Crystal & Symmetry & Case & Method & Remark & Result & expt. \\
\hline
NiAu3O6 & P3121, No. 152 & - & r2SCAN+U & - & energy of formation -0.38 eV/atom & - \\
Ga3W2Mo2Se11 & C2, No. 5 & - & r2SCAN+rVV10 & - & density 6.69 g/cm³; energy above competing phases 9 meV/atom; cohesive energy 4.43 eV/atom & - \\
Nb2S & P4/nmm, No. 129 & - & DFT (r2SCAN) & - & spin polarisation of the current, negative for the minority spin 0.00 %; lowest plasma frequency of any direction 2.33 eV; highest plasma frequency of any direction 4.16 eV; resistivity times mean free path 16.0 10⁻¹⁶ Ω m²; resistivity times mean free path, along the best axis 12.3 10⁻¹⁶ Ω m²; resistivity times mean free path, along the worst axis 39.3 10⁻¹⁶ Ω m² & - \\
monoclinic aluminum orthoniobate & C2/m, No. 12 & - & DFT (r2SCAN) & without LO-TO splitting & top optical phonon 934 cm-1 & - \\
SrCeCu2O4 & C2/m, No. 12 & - & r2SCAN+U & - & volume 17.2 Å³/atom & - \\
Bi6O6TeCl4 & I4/mmm & - & hybrid DFT (HSE06) & - & calculated least direct gap 1.98 eV; density 8.01 g/cm³; energy above competing phases 19 meV/atom & - \\
Al3Si & Pm-3m & - & DFT-PBEsol & - & density 2.91 g/cm³; energy above competing phases 78 meV/atom; states at Fermi level 0.38 per eV per atom & - \\
P-aurous bromide & - & - & r2SCAN with the gap of HSE06, with independent particles & - & film's extinction coefficient k at 193 nm 1.40; film's refractive index n at 193 nm 1.79 & - \\
MgSi2B6 & R3m, No. 160 & - & DFT (r2SCAN) & - & bulk modulus 107 GPa & - \\
NbSbO5 & P21/c, No. 14 & - & hybrid DFT (HSE06) & - & lattice thermal conductivity along a at 300 K by the Boltzmann equation in HSE06 10.08 W/(m K); lattice thermal conductivity along b at 300 K by the Boltzmann equation in HSE06 14.05 W/(m K); lattice thermal conductivity along c at 300 K by the Boltzmann equation in HSE06 16.41 W/(m K); free path beyond which half of the heat is carried at 300 K by the Boltzmann equation in HSE06 70.4 nm; mean lattice thermal conductivity with one isotope of each element at 300 K by the Boltzmann equation in HSE06 13.17 W/(m K); share of the heat-carrying phonons' scattering that is by four-phonon collisions at 300 K by the Boltzmann equation in HSE06 3.0 % & - \\
lithium bromide & P63/mmc, No. 194 & (11-24) surface & DFT (r2SCAN) & - & surface energy 0.23 J/m2 & - \\
CaCdO2 & P4/mmm & - & DFT (r2SCAN) & - & net moment 0.00 μB/atom & - \\
TiGe2O6 & C2/c, No. 15 & - & Boltzmann equation in r2SCAN & - & share of the lattice thermal conductivity that is tunnelling between modes at 300 K by the Boltzmann equation in r2SCAN 13.75 %; ratio of the best direction's lattice thermal conductivity to the worst's at 300 K by the Boltzmann equation in r2SCAN 1.96; lattice thermal conductivity in its worst direction at 300 K by the Boltzmann equation in r2SCAN 2.48 W/(m K); mean width of the phonons, as a share of their frequency, at 300 K by the Boltzmann equation in r2SCAN 2.74 %; mean lattice thermal conductivity in r2SCAN at 300 K 3.4 W/(m K) & - \\
CsCuO & Cmcm, No. 63 & temperature: 300 & Boltzmann equation in the hybrid HSE06 & - & mean width of the phonons, as a share of their frequency, at 300 K by the Boltzmann equation in HSE06 9.49 % & - \\
LiZr3N4 & Pm-3m, No. 221 & - & DFT (r2SCAN) & - & least plasma energy over polarisations 5.06 eV; ratio of the second-greatest to the greatest of the three principal plasma energies 1; share of sunlight that a flat surface absorbs 53 %; transmittance of daylight through a film 200 nm thick 21 %; plasmonic quality −ε1/ε2 at 555 nm 0.00; reflectance at 555 nm 16 % & - \\
GaCrO3 & R3c, No. 161 & - & DFT (r2SCAN) & - & energy of formation -2.24 eV/atom & - \\
BeWN2 & R3m, No. 160 & - & DFT (r2SCAN) & - & density 10.34 g/cm³; energy above competing phases -89 meV/atom; cohesive energy 6.25 eV/atom & - \\
Mg2SnGeN4 & Pmn21, No. 31 & - & DFT (r2SCAN) & - & electronic permittivity 5.12; lowest optical vibration at Γ 108 cm⁻¹; highest vibration at Γ, with the longitudinal shift 773 cm⁻¹ & - \\
Ba3SiO & P63/m, No. 176 & - & DFT (r2SCAN) & - & calculated band gap 0.89 eV & Ba3SiO (orthorhombic inverse perovskite, Pnma): band gap 0.62 eV (ceramic, 300 K, diffuse reflectance) \\
Li7MgCu4Ge3Si & P-43m, No. 215 & - & r2SCAN+rVV10 & - & net moment 0.00 μB/atom & - \\
Cd2NiO4 & C2/m & - & r2SCAN+U & - & bulk modulus 142 GPa & - \\
strontium gallate & Pnma, No. 62 & (100) surface & DFT (r2SCAN) & - & ionization energy 3.50 eV & - \\
alpha-VIr & - & (110) surface & DFT (r2SCAN) & - & surface energy 2.57 J/m2 & - \\
Ag2CdSiTe4 & Pmn21, No. 31 & - & hybrid DFT (HSE06) & - & calculated least direct gap 1.16 eV & - \\
YSe2S & Cmcm, No. 63 & - & r2SCAN+rVV10 & - & volume 21.9 Å³/atom & - \\
Ti4GeN3 & P63/mmc, No. 194 & - & DFT (r2SCAN) & - & shear modulus 141 GPa; Young's modulus 350 GPa & - \\
Pd2CuZn2Ga & Pmc21, No. 26 & - & DFT (r2SCAN) & - & net moment 0.00 μB/atom & - \\
zirconium oxide sulfide & R-3m, No. 166 & - & hybrid DFT (HSE06) & - & energy of formation -2.63 eV/atom & - \\
chromium diboride & P63/mmc, No. 194 & - & DFT (r2SCAN) & - & density 5.07 g/cm³; energy above competing phases 173 meV/atom; cohesive energy 5.47 eV/atom; states at Fermi level 0.16 per eV per atom & CrB2 (P6/mmm): density 5.22 g/cm³ (pycnometry) \\
Nb3TeBr3Cl4 & P3m1 & - & r2SCAN+D4 & - & density 4.47 g/cm³; energy above competing phases 26 meV/atom & - \\
CsCuGeTe3 & P4cc, No. 103 & - & hybrid DFT (HSE06) & - & volume 39.0 Å³/atom & - \\
Ag3Au5S4 & R-3m & (10-11) surface & DFT (r2SCAN) & - & surface energy 0.38 J/m2 & - \\